PBEsol predicts that In3GaSc2N6 (space group Cm) ((100) biaxial strain, ε = -3%) has a volume of 11.4 Å³ per atom. BLYP gives Ni3Cr (space group I4/mmm) (at 6 GPa) a magnetic moment per atom of 0.33 μB/atom. r2SCAN gives SrMn2As2 (space group P-3m1) (remark: not the ground state) a density of electronic states g(E) within roughly 0.2 eV on either side of the Fermi level of 0.793 states/eV per atom, a spin polarization near the Fermi level of -37.78 % and a highest spin moment of any atom of 3.201 μB. In experiments on SrMn2As2 (trigonal CaAl2Si2-type, P-3m1), the ordered moment is 3.6 μB (for Mn, neutron diffraction). PBEsol gives ordered Mg0.5Zn0.5O (space group R-3m) a relative energy E_rel (reference: P-6m2 structure) of -6.54 meV per atom. rSCAN predicts that Ta2Hf3 (space group P3m1) (remark: doubtful: it includes the strain energy of another functional's geometry) has an E_f of 0.23 eV/atom. PET-MAD-S 1.6 (machine-learned potential) predicts that Hg3Mg2SeTe4 (space group Imm2) (remark: without LO-TO splitting) has a highest Γ-point phonon frequency of 270 1/cm. PBE predicts that beta′-ZnAg (space group Pm-3m) has a density of electronic states g(E) within roughly 0.2 eV on either side of the Fermi level of 0.250 states/eV per atom, an average v_F of 14.02 10⁵ m/s, a G_VRH of 22.88 GPa, an E_VRH of 63.41 GPa, a stiffness matrix element C11 of 98.96 GPa and a stiffness matrix element C12 of 89.07 GPa. As measured, it has a C11 of 101.9 GPa (ultrasonic pulse-echo data of Matsuo 1980). PBEsol gives AlCuCoTi (space group P4mm) (ε_[100] = +1%, uniaxial) a volume of 12.7 Å³ per atom. r2SCAN predicts that BaWO3 (space group Pm-3m) has an incompressibility of 206 GPa. HSE06 predicts that zincblende Si0.5Ge0.5 has a calculated band gap E_g of 1.19 eV. In the lab, Si0.5Ge0.5 (alloy, amorphous) shows an optical gap of 1.45 eV (film, hydrogenated a-Si,Ge:H, about 50 at.% Ge, glow discharge, Tauc plot). PBEsol predicts that ordered In0.2Ga0.8As (space group R3m) has a volume of 24.4 Å³ per atom. LDA predicts that Sn3Si2C (space group I-4m2) (remark: without LO-TO splitting) has a highest Γ-point phonon frequency of 470 1/cm. PBE predicts that yttrium orthotantalate (space group P21) ((010) biaxial strain, ε = +0.5%) has a longest Ta–X distance (X = first-shell neighbor) of 2.191 Å and a lattice strain Δd/d_0 of the (010) planes of -0.356 %. PBEsol gives BiPtLu (space group P4/nmm) a volume of 25.2 Å³ per atom. PBE predicts that RuGeS4 (space group Cmmm) (at 2.5 GPa) has a density of electronic states g(E) within roughly 0.2 eV on either side of the Fermi level of 0.514 states/eV per atom. PBEsol gives PdCo8Fe3 (space group P2/m) a volume of 11.0 Å³ per atom. LDA predicts that tungsten(IV) oxide (space group Fm-3m) (at 6 GPa) has a density of electronic states g(E) within roughly 0.2 eV on either side of the Fermi level of 1.364 states/eV per atom and an average v_F of 2.196 10⁵ m/s. LDA gives BiPSTe2 (space group R3m) a G_VRH of 25.63 GPa, an E_VRH of 63.91 GPa, a stiffness matrix element C11 of 100.1 GPa, a stiffness matrix element C12 of 27.53 GPa, a stiffness matrix element C13 of 26.35 GPa and a stiffness matrix element C33 of 45.45 GPa. PBE gives GaInPAs (space group Pmn21) ((001) biaxial strain, ε = -1%) a longest As–X distance (X = first-shell neighbor) of 2.663 Å and a lattice strain Δd/d_0 of the (001) planes of 0.942 %. PBE predicts that NbHfO4 (space group Pc) has an E_f of -2.91 eV/atom. PET-OMat-S (machine-learned potential) gives Ga3PAs2 (space group Pmm2) (+3% (100) biaxial strain, out-of-plane dimension fixed) an elastic strain energy of 18.91 meV per atom and an average in-plane normal stress (+ tensile, − compressive) of 4.153 GPa. vdW-DF-C09 gives HfZrW2Mo2 (space group Imm2) a volume of 18.0 Å³ per atom. LDA gives lead zirconate titanate 50/50 (space group Pmm2) (remark: doubtful: it includes the strain energy of another functional's geometry) an E_f of -2.74 eV/atom. PW91 gives AlInAsSb (space group P3m1) (remark: doubtful) a stiffness matrix element C44 of 20.44 GPa, a VRH Poisson's ratio of 0.287, an empirical-model Hv of 3.691 GPa, a v_L (polycrystal) of 4.190 km s⁻¹, a polycrystalline transverse sound velocity of 2.290 km s⁻¹ and a Θ_D (elastic) of 244.3 K.